DFT results

compound & space group & system & method & remark & result & lab value \\
\hline
Zn2C & P4_2/mnm & - & PET-MAD-S 1.6 (machine-learned potential) & - & energy of formation 0.53 eV/atom & - \\
In2Al5GaAs8 & Imm2 & - & PET-OMat-S (machine-learned potential) & - & energy of formation -0.38 eV/atom & - \\
CsPbCl2Br perovskite & P4/mmm & - & HSE06@PBE & - & calculated band gap 2.17 eV & CsPbCl2Br (alloy, Pnma): band gap 2.88 eV \\
Sr2HfGeO6 & Fm-3m & - & PBEsol & - & volume 12.2 Å³/atom & - \\
TaWMoSi6 & Fmm2 & neutral point defect V_Si (next to 3 Mo, 5 Si, 1 Ta and 1 W), 27-atom cell, chemical potentials of the pure elements & r2SCAN & - & defect formation energy 2.73 eV & - \\
Sn4C3Ge & P3m1 & (11-20) surface, 5.6 Å film & PBE & - & calculated band gap 0.00 eV & - \\
HfNi2Sb(10-10) slab & P6_3/mmc & t_film = 3.6 Å & PBEsol & - & calculated band gap 0.00 eV & - \\
Ti6InAlC2 & P4/mmm & neutral point defect V_Ti (site 2 of 3), simulation box of 30 atoms & PBEsol & doubtful: the average over energy may be far from the value at the Fermi level itself, and can even change the other way & density of states within about 0.4 eV of the Fermi level 0.650 states/eV per atom & - \\